Calculated properties

Formula & Space group & System & Theory & Atomic volume [Å³/atom] & experiment \\
\hline
rhombohedral Mo$_{6}$SbS$_{8}$ & R$\bar{3}$, #148 & +4.5% isotropic strain within the (0001) plane & r²SCAN & 20 & - \\
rutile palladium(IV) oxide & - & - & MACE-MPA-0 (machine-learned potential) & 11 & - \\
rhombohedral diantimony tritelluride & R$\bar{3}$m, #166 & under an applied pressure of 1.5 GPa & PBE+D3(BJ) & 30 & Sb2Te3 (R-3m) at ambient pressure: volume = 31.24 Å³/atom (diffraction) \\
monoclinic ordered In$_{0.5}$Ga$_{0.25}$Al$_{0.25}$As & Pm, #6 & -3% isotropic strain within the (100) plane & PBE & 25 & - \\
rhombohedral barium metatitanate & - & under an applied pressure of 15 GPa & rigid-ion Morse (force field) & 12 & BaTiO3 (R3m) at ambient pressure: volume = 12.84 Å³/atom (diffraction) \\
wurtzite zinc monosulfide & P6$_{3}$mc, #186 & - & PET-MAD-S 1.6 (machine-learned potential) & 20 & volume = 19.81 Å³/atom (diffraction) \\
hexagonal TaInS$_{2}$ & P6$_{3}$/mmc, #194 & - & PBE & 22 & - \\
tetragonal ordered Mg$_{0.5}$Hg$_{0.5}$Cl$_{2}$ & P$\bar{4}$m2, #115 & under an applied pressure of 4 GPa & PET-OMat-S+D3(BJ) (machine-learned potential) & 22 & - \\